Simulation summary

Crystal & Symmetry & System & Method & Remark & Average volume per atom [Å³/atom] & lab value \\
\hline
Cd$_{2}$ZnTe$_{3}$ & Imm2 & -0.75% uniaxial strain along [001] & DFT (r2SCAN) & - & 32.8 & - \\
Al4PAs3 & Amm2 & - & DFT-PBE & - & 22.8 & - \\
MgCo$_{6}$Si$_{6}$ & P6/mmm & - & MACE-MPA-0 (machine-learned potential) & - & 11.9 & - \\
Ga$_{3}$Al$_{4}$As$_{7}$ & R3m & R3m order with 29% unlike pairs & PET-OMAD-S+D3(BJ) (machine-learned potential) & - & 22.2 & - \\
NaLiTi$_{4}$O$_{8}$ & F$\bar{4}$3m & - & DFT-PBE & - & 11.3 & - \\
Pd$_{2}$TeSe$_{3}$ & P2$_{1}$ & +1.6% biaxial strain in the (010) plane & DFT-PBEsol & - & 20.7 & - \\
PbSnO$_{2}$S & P4/mmm & - & DFT (r2SCAN) & - & 16.9 & - \\
AuO2 & P42/mnm & - & MACE-MPA-0 (machine-learned potential) & - & 12.3 & - \\
Hf$_{3}$Zr$_{4}$N$_{7}$ & C2/m & - & DFT (LDA) & - & 11.4 & - \\
ScAlN$_{2}$ & C2/m & +1.6% biaxial strain in the (010) plane & DFT-PBEsol & - & 10.1 & - \\
AuCu3-type LuPt$_{3}$ & - & - & DFT-PBE & - & 17.1 & volume = 16.33 Å³/atom (diffraction) \\
grattarolaite (Fe$_{3}$PO$_{7}$) & - & - & DFT-PBE & not the ground state & 12.3 & volume = 11.54 Å³/atom (diffraction) \\
CdHgTe$_{2}$ & R3m & - & DFT (LDA) & - & 32.9 & - \\
Mg2Cd2Te3Se & C2 & -1% biaxial strain in the (001) plane & DFT-PBEsol & - & 31.7 & - \\
Ba$_{2}$VTeO$_{6}$ & R$\bar{3}$m & - & PBE+U & - & 15.0 & - \\
PdNiSi$_{2}$ & Pmn2$_{1}$ & +1% biaxial strain in the (010) plane & DFT (LDA) & - & 13.2 & - \\